- HfTaMn<sub>2</sub> (I4<sub>1</sub>/amd, tetragonal): r2SCAN magnetic moment per atom 0.13 Bohr magnetons per atom
- TaPd<sub>2</sub> (Immm, orthorhombic): HSE06 average DOS within approximately ±0.2 eV of the Fermi level 0.455 states/eV per atom, Fermi velocity averaged over the Fermi surface 6.085 10⁵ m/s
- C<sub>2</sub>H<sub>7</sub>N<sub>3</sub>O<sub>2</sub> (P-1, triclinic), biaxial ε<sub>∥</sub> = -1.2%, (010) plane: HSE06+D3 cell volume per atom 7.7 Å3/atom; vs lab value: unstrained C2H7N3O2 (P-1): volume = 7.98 Å³/atom (293 K, diffraction)
- La8Bi2Te4SeS (C2/m): PBEsol (remark: without LO-TO splitting) highest-frequency Γ mode without LO–TO splitting 219 cm-1